First-principles data

Task: estimate the DFT (PBE) result for Sc$_{2}$NiB$_{6}$ (Pmma, orthorhombic).
Answer: bulk elastic modulus 199 GPa

As measured, BaYCo2O5 (Pmma) has a volume of 12.52 Å³/atom (diffraction).
Q: What does DFT (r2SCAN) give for double perovskite BaYCo$_{2}$O$_{5}$ (Pmma, orthorhombic)?
A: The mean atomic volume is 12.5 Å³ per atom.

Q: What does DFT (PBE) give for Fe$_{2}$CoB (Pna2$_{1}$, orthorhombic)?
A: The heat of formation is -0.23 eV per atom.

Task: estimate the r2SCAN+rVV10 result for Sr(OH)$_{2}$·H$_{2}$O (Pmc2$_{1}$, orthorhombic).
Answer: density 3.16 g/cm^3 and cohesive energy of the solid 4.16 eV per atom

Q: What does G0W0@r2SCAN give for K$_{2}$NaBF$_{6}$ (Fm-3m, cubic)?
A: The smallest direct quasiparticle gap from G0W0 on top of r2SCAN is 12.03 eV and the energy of the minimum direct gap above E$_{g}$ in r²SCAN-based G₀W₀ is 0.00 eV.

Task: estimate the r2SCAN+U result for CeOCl (P4/nmm) (remark: the magnetic order is undecided).
Answer: total magnetic moment per atom 0.33 μB/atom

Task: estimate the DFT (r2SCAN) result for Ba$_{4}$Cu$_{2}$Hg$_{2}$O$_{9}$ (Pmmm, orthorhombic).
Answer: density 7.25 g/cm^3, signed distance to the hull of all other phases (positive above) 74 meV atom⁻¹, cohesive energy of the solid 4.19 eV per atom and DOS at E$_{F}$ 0.19 per eV per atom

Task: estimate the DFT (r2SCAN) result for PdTa2S6 (C2/m).
Answer: heat of formation -0.93 eV per atom

Q: What does DFT (r2SCAN) give for Ca$_{3}$MnS$_{4}$ (R-3m, rhombohedral)?
A: The total magnetic moment per atom is 0.00 μB/atom.

Q: What does DFT (r2SCAN) give for NaTiO(AsO$_{4}$) (Cmme, orthorhombic)?
A: The density is 3.31 g/cm^3, the signed distance to the hull of all other phases (positive above) is 70 meV atom⁻¹ and the cohesive energy of the solid is 5.10 eV per atom.

Task: estimate the DFT (r2SCAN) result for OsI₂F₄ (C2/m).
Answer: calculated minimum vertical gap between the valence and conduction bands 0.36 eV

Q: What does r2SCAN+rVV10 give for RbKGe2Cl6 (Pm)?
A: The mean atomic volume is 28.6 Å³ per atom.

As measured, MnFe2O4 (jacobsite, Fd-3m) has a density of 4760 kg/m³.
Task: estimate the r2SCAN+U result for MnFe$_{2}$O$_{4}$ (Cm, monoclinic).
Answer: density 4.96 g/cm^3 and signed distance to the hull of all other phases (positive above) 42 meV atom⁻¹

Q: What does DFT (r2SCAN) give for Ni$_{2}$CoSe$_{3}$ (P6$_{3}$/mcm, hexagonal)?
A: The G is 33 GPa and the elastic modulus is 88 GPa.

Task: estimate the DFT (r2SCAN) result for BaTiTeO$_{6}$ (P312, trigonal).
Answer: mean atomic volume 15.1 Å³ per atom

Task: estimate the r2SCAN+rVV10 result for PbICl (P4/nmm, tetragonal).
Answer: mean atomic volume 30.4 Å³ per atom